According to r²SCAN, V₄SnC₂Se (space group No. 187) has an E_f of -0.55 eV atom⁻¹.
At the PET-MAD-S 1.6 (machine-learned potential) level, Ag₅Cu (space group No. 8) shows an E_f of 0.07 eV atom⁻¹.
According to r²SCAN, Ta₄Ti₃C₇ (space group No. 160) has an E_f of -0.91 eV atom⁻¹.
At the r²SCAN+D3(BJ) level, a two-dimensional structure of Ta₂W₃S₈Se₂ (space group No. 8) (1 layer) shows an E_f of -0.95 eV atom⁻¹.
At the HSE06 level, La2AuSi2 (space group C2/m) (remark: doubtful: it includes the strain energy of another functional's geometry) shows an E_f of -0.86 eV atom⁻¹.
According to r²SCAN, IrCo₂Pt (space group No. 166) has an E_f of -0.01 eV atom⁻¹.
According to HSE06, Rh₇Pt₅ (space group No. 12) has an E_f of -0.02 eV atom⁻¹.
At the r²SCAN level, Rh2In9 (space group P21/c) shows an E_f of -0.29 eV atom⁻¹.
At the OFR2 level, Al₂B₃As₃Sb₂ (space group No. 44) (remark: doubtful: it includes the strain energy of another functional's geometry) shows an E_f of 0.11 eV atom⁻¹.
According to HSE06, Sr₅SnS₆ (space group No. 12) has an E_f of -1.97 eV atom⁻¹.
According to AM05, ordered SrSnSe₁.₅S₀.₅ (space group No. 8) (remark: doubtful: it includes the strain energy of another functional's geometry) has an E_f of -1.35 eV atom⁻¹.
According to r²SCAN, Sc₅RhGa₄ (space group No. 123) has an E_f of -0.75 eV atom⁻¹.
At the LDA level, ordered Sc₂Te₀.₅S₀.₅ (space group No. 74) (remark: doubtful: it includes the strain energy of another functional's geometry) shows an E_f of -1.03 eV atom⁻¹.
At the MACE-MPA-0 (machine-learned potential) level, CaGeO3 perovskite (space group Pnma) shows an E_f of -2.39 eV atom⁻¹. As measured, CaGeO3 (P-1) has a formation enthalpy of -1280 kJ/mol (298 K, thermochemical tables).
At the PET-MAD-S 1.6 (machine-learned potential) level, Li5CaZn5Sn (space group Cm) shows an E_f of -0.18 eV atom⁻¹.
According to PET-OMat-S+D3(BJ) (machine-learned potential), a two-dimensional structure of InAlS₃ (space group No. 36) (1 layer) has an E_f of -0.88 eV atom⁻¹.